Simulation summary

MoAu [Cmme], using the NbAu cell parameters by vdW-DF3-opt1 => theoretical energy gap 0.00 eV
chalcopyrite beryllium silicon nitride [I-42d] by PBEsol => theoretical energy gap 3.42 eV
AuPbBi [F-43m] by rev-vdW-DF2 => theoretical energy gap 0.00 eV
In3GaAs3Sb [Pm], +1.5% uniaxial strain along [001] by SOGGA11 => theoretical energy gap 0.00 eV
trigonal Se [P3121], -1% biaxial strain in the (0001) plane by HSE06+D3(BJ) => theoretical energy gap 1.53 eV [experiment: unstrained Se (grey (trigonal), P3121): band gap 1.8 eV]
RhPdZnAl [P4mm], uniaxially strained by +3% along [110] by HSE06 => theoretical energy gap 0.00 eV
Al8Ga [I4/mmm] by PBEsol+D3(BJ) => theoretical energy gap 0.00 eV
Lu3InS [Pm-3m], on the lattice of Sc3InS by LAK => theoretical energy gap 0.00 eV
Ti2NbGe2Si4 [C222] by HSE06 => theoretical energy gap 0.00 eV
NbCo2Ti [Fm-3m] by LAK => theoretical energy gap 0.00 eV
InBPAs [Pmm2] by MS-PBEl => theoretical energy gap 0.00 eV
InAl3P3Bi [P3m1], at p = 3 GPa by HSE06 => theoretical energy gap 0.31 eV
Mg4AuCu [I422] by BLYP => theoretical energy gap 0.00 eV
Ga2NSb [Pmc21], uniaxially strained by +1.2% along [100] by r²SCAN => theoretical energy gap 0.00 eV
Mg3HgSe2Te2 [R3m] by HSE06 => theoretical energy gap 1.23 eV
ordered In0.8Ga0.2N [Imm2] by r2SCAN+rVV10 (remark: doubtful: the gap is so narrow that the bands may be crossed or inverted) => theoretical energy gap 0.08 eV [experiment: In0.8Ga0.2N (alloy, P63mc): band gap 0.98 eV (film, 10 K, photoluminescence)]
PdAlTe4 [P-1] by PBEsol => theoretical energy gap 0.00 eV
CuGa2PSe2 [I-4m2] by HSE06 => theoretical energy gap 1.28 eV
Na2TaBiO6 [R3], at p = 4 GPa by HSE06 => theoretical energy gap 3.00 eV
MnNi2Pt9 [P-3m1] by PBEsol => theoretical energy gap 0.00 eV
ScGa5N6 [Cm] by HSE06 => theoretical energy gap 3.44 eV
ordered PbSe0.25Te0.75 [P4/mmm], +3% biaxial strain parallel to (110), zero out-of-plane strain by HSE06 => theoretical energy gap 0.86 eV
Ir5Ni [P4/mmm], (110) in-plane biaxial strain of +2% by PBEsol+DMFT => theoretical energy gap 0.00 eV
TiHfGaAl [Pmmm], on the lattice of TiNbGaAl by HISS => theoretical energy gap 0.00 eV